## rhombohedral KNbO3, -1% biaxial strain in the (11-20) plane
hybrid DFT (HSE06) results
calculated band gap: 3.51 eV

## ZrPd2Mg in P63/mmc
PET-OMAD-S (machine-learned potential) results
lowest optical phonon at the zone centre (negative if imaginary): 70.92 cm⁻¹

## MgLaCu2 in P63/mmc
DFT-PBEsol results
energy of formation: -0.14 eV/atom

## ZrRh2Pd in P4/mmm
DFT-PBEsol results
bulk modulus: 223 GPa

## BaAuAgSn2 in F222
PET-OMat-S (machine-learned potential) results
volume: 27.7 Å³/atom

## Ba2SrSnO in P4/mmm
DFT (r2SCAN) results
transverse speed of sound in a polycrystal: 2.381 km/s
elastic Debye temperature: 249.4 K

## Y3Ni2CuAl3 in P-62m
MACE-MPA-0 (machine-learned potential) results
volume: 18.6 Å³/atom

## NaAgBr6 in R-3
PET-MAD-S 1.6 (machine-learned potential) results
lowest optical phonon at the zone centre (negative if imaginary): 26.94 cm⁻¹

## TaNO in C2/m, -0.8% biaxial strain in the (001) plane
hybrid DFT (HSE06) results
calculated band gap: 3.42 eV
experimental value: unstrained TaNO (C2/m): band gap = 2.03 eV (powder, optical)

## CoPdNi2 in R3m
DFT (LDA) results
remark: doubtful: it includes the strain energy of another functional's geometry
energy of formation: 0.10 eV/atom

## Ca4SnAs in P4/mmm
DFT-PBEsol results
calculated band gap: 0.00 eV

## B1 ZnO, -1% uniaxial strain along [001]
AM05 results
remark: without LO-TO splitting
top optical phonon: 302 cm-1
experimental value: ZnO (P63mc): highest zone-centre phonon = 552 cm⁻¹ (the silent B1 mode, at 10 K, by inelastic neutron scattering, on a single crystal)

## GeO2 in Fddd
DFT (r2SCAN) results
mean lattice thermal conductivity at 300 K: 36.84 W/(m K)
mean lattice thermal conductivity at 300 K with a single isotope of each element: 38.12 W/(m K)
experimental value: GeO2 (P42/mnm): thermal conductivity = 52.9 W/(m K) (film, 1100 nm, along c, 300 K, time-domain thermoreflectance)

## TaTiC2 in Pmmn
DFT (r2SCAN) results
bulk modulus: 298 GPa

## TiIrCu in Cmcm, at 5 GPa
DFT-PBEsol results
longest distance from Cu to its first shell of neighbours: 3.176 Å
change in volume: -2.318 %

## NaScS2 in R-3m
GW (G0W0 from r²SCAN) results
calculated band gap: 3.42 eV